| Formula | Space group | Case | Theory | Remark | Result | observed |
|---|---|---|---|---|---|---|
| D019 MoCo3 | - | -2% strain applied along the [1-100] axis | EAM (force field) | - | volume 12.6 Å3/atom | unstrained MoCo3 (P63/mmc): volume = 11.69 Å³/atom (diffraction) |
| OF2 | Pnma | at 4 GPa | r2SCAN+D3(BJ) | doubtful: the pseudopotential, basis or grid may have caused an error | ΔV/V_0 -16.99 % | - |
| hexagonal Cs2NaP | P63/mmc, hexagonal | - | SevenNet-0 (machine-learned potential) | - | formation energy from the elements -0.21 eV/atom | - |
| Ba2Si3O8 | P21 | +0.75% biaxial strain in the (001) plane | r2SCAN | - | static ε_r 8.6 | unstrained Ba2Si3O8 (P21/c): static permittivity = 8.2 (polycrystal, 98.6% dense, Hakki-Coleman resonator) |